Computed values

When trigonal ZnMgO₂ in No. 156 is calculated with HSE06 hybrid DFT, the calculated direct band gap is 3.505 eV. Experiment gives ZnMgO2 (alloy, P63mc) a band gap of 4.5 eV (film).

When hexagonal WN (101̄0) in No. 186 (10.1 Å film) is calculated with DFT (PBE), the mean nearest-neighbour (NN) spacing is 1.997 Å, the film thickness measured between the outermost atomic centers is 8.766 Å and the shortest interatomic contact is 1.961 Å.

When the (001) surface of MgO in Fm-3m (6.2 Å film) is calculated with DFT (PBE), the valence band maximum below the vacuum level is 5.16 eV. Experiment gives MgO (Fm-3m) an ionisation energy of 9.1 eV (UPS).

We ran PBE+D3(BJ) on a 2D form of monoclinic TiZrTe₄ in No. 10 (2 layers) (remark: doubtful) and found that its DOS near EF (about ±0.2 eV) is 0.343 states/eV per atom.

We ran LDA (VWN) on face-centered cubic Au (001) (4.1 Å film) (remark: doubtful: it includes the strain energy of another functional's geometry) and found that its surface energy is 1.44 J/m2. When Au (Fm-3m) is measured, the mean surface energy is 1.4 J/m² (solid-vapor).

We ran DFT (PBE) on a neutral hydrogen interstitial defect (Hᵢ) in rock-salt ScN (32-atom cell, Sc-rich) and found that its defect formation energy is 0.95 eV.

We ran HSE06 hybrid DFT on monoclinic TiHfSe₄ (010) in No. 11 (7.7 Å film) and found that its valence band maximum below the vacuum level is 6.49 eV.

When orthorhombic Ni₆Co₃FeMn₂ in No. 25 is calculated with r2SCAN meta-GGA, the DOS near EF (about ±0.4 eV) is 0.669 states/eV per atom, the spin polarization near the Fermi level is -52.46 % and the largest local spin magnetic moment μ_spin is 3.617 μ_B.

When monoclinic Ga₂In₂PSb₃ in No. 5 is calculated with PET-MAD-S 1.6+D3(BJ) (machine-learned potential), the bulk elastic modulus is 52 GPa.

We ran DFT (PBEsol) on monoclinic TiZrO₄ (001) in No. 13 (10.2 Å film) and found that its valence band maximum below the vacuum level is 6.15 eV.

When a sheet of Hf4ZrS10 is calculated with DFT (PBEsol), the E_vac − E_CBM is 5.23 eV.

When orthorhombic ZnMg₂O₃ in No. 71 is calculated with DFT (PBEsol) (remark: doubtful: it includes the strain energy of another functional's geometry), the formation energy is -2.34 eV/atom.

We ran rev-vdW-DF2 on monoclinic VTiSi₄ in No. 13 (remark: doubtful: it includes the strain energy of another functional's geometry) and found that its formation energy is -0.49 eV/atom.

When a neutral sodium monovacancy (V_Na) (9-fold site) in hexagonal Na₆GeSe in No. 187 (24-atom cell) is calculated with r2SCAN meta-GGA, the DOS near EF (about ±0.4 eV) is 0.265 states/eV per atom.

We ran DFT (PBE) on monoclinic GaInPAs in No. 8 and found that its lattice parameter along the a axis is 13.70 Å, its lattice constant b is 4.127 Å, its lattice constant c is 11.73 Å and its cell angle beta (conventional cell) is 115.2 °.

We ran DFT-LDA on a titanium atom occupying a niobium lattice site (Ti_Nb) in trigonal NbTa₂C₃ in No. 164 (1 in 4) and found that its DOS near EF (about ±0.4 eV) is 0.334 states/eV per atom.

We ran r2SCAN meta-GGA on Al substituting for Si in tetragonal WSi2 in I4/mmm (1 in 18) (remark: doubtful) and found that its DOS near EF (about ±0.4 eV) is 0.154 states/eV per atom.

When cubic SnPtSe (001) in No. 198 (12.7 Å film) is calculated with DFT (PBE), the surface energy is 0.74 J/m2.

We ran DFT-LDA on orthorhombic Sb₂Te₃ in No. 62 and found that its calculated band-gap energy is 0.30 eV. As measured, Sb2Te3 (phase not stated) has a band gap of 0.3 eV (approximate value, p-type).

We ran SCAN on trigonal W₂Nb in No. 164 and found that its DOS near EF (about ±0.4 eV) is 0.464 states/eV per atom.

We ran DFT (PBEsol) on α-InCuSe₂ and found that its lattice parameter along the a axis is 5.766 Å, its lattice constant c is 11.61 Å, its crystallographic density Dx is 5.790 g/cm3, its mean nearest-neighbour (NN) spacing is 2.453 Å and its shortest interatomic contact is 2.399 Å. Measurements on it find a = 5.782, c = 11.564 Å (chalcopyrite) and a density of 5.77 g/cm³ (chalcopyrite).

When an arsenic atom occupying a silicon lattice site (As_Si) (site 2 of 3) in monoclinic Ge₇Si₃ in No. 8 (1 in 9) is calculated with DFT (PBEsol), the lattice parameter along the a axis is 6.912 Å, the lattice constant b is 3.979 Å, the lattice constant c is 16.29 Å, the average of the 4 shortest interatomic distances from the doping site is 2.487 Å and the change in cell volume per atom is 0.712 %.

When pyrite-type CdSe₂ in No. 205 is calculated with DFT (PBEsol), the lattice parameter along the a axis is 6.616 Å. Measurements on it find a = 6.615 Å.

When a neutral magnesium monovacancy (V_Mg) in C15 Zn₂Mg (24-atom cell) is calculated with PW91 (remark: doubtful), the DOS near EF (about ±0.4 eV) is 0.287 states/eV per atom.